DFT results

1. RbMg$_{2}$AsS in I$\bar{4}$m2, no. 119: mBJ theoretical band gap 1.90 eV
2. NiCuAl in Imm2, (100) surface, 9.7 Å film: GGA-PBEsol theoretical band gap 0.00 eV
3. SiO$_{2}$ in C222$_{1}$, no. 20: GGA-PBEsol theoretical band gap 5.70 eV; vs observed: SiO2 (phase not stated): band gap 9.0 eV (indirect)
4. fergusonite YNbO4 in C2/c: GGA-PBE theoretical band gap 3.57 eV; vs observed: optical gap 4.4 eV (at an unstated temperature, from Tauc plots of transmittance, on a single crystal)
5. Ga$_{2}$AlN$_{3}$(11$\bar{2}$0) in P3m1, no. 156, slab thickness = 9.5 Å: HSE06@PBE theoretical band gap 3.16 eV; vs observed: Ga2AlN3 (alloy, P63mc): band gap 4.09 eV (film, photoluminescence peak)
6. MgCdCu$_{4}$Si$_{2}$Se$_{8}$ in Pm, no. 6: GGA-PBEsol theoretical band gap 0.59 eV
7. NiCo$_{2}$Si$_{6}$(1 0 0) in Immm, no. 71, slab thickness = 3.8 Å: GGA-PBEsol theoretical band gap 0.00 eV
8. beta-HfNI: r2SCAN meta-GGA theoretical band gap 1.20 eV
9. SnSiO4 in P-421m, (100) surface, 6.7 Å film: HSE06@PBE theoretical band gap 3.75 eV
10. AlBN$_{2}$ in P3m1, no. 156: GW (G0W0@PBE) theoretical band gap 5.58 eV
11. SnGeSe4, sheet: HSE03 theoretical band gap 0.72 eV
12. MgZn4Te5 in R3m, (11-20) surface, 8.8 Å film: RPBE theoretical band gap 2.21 eV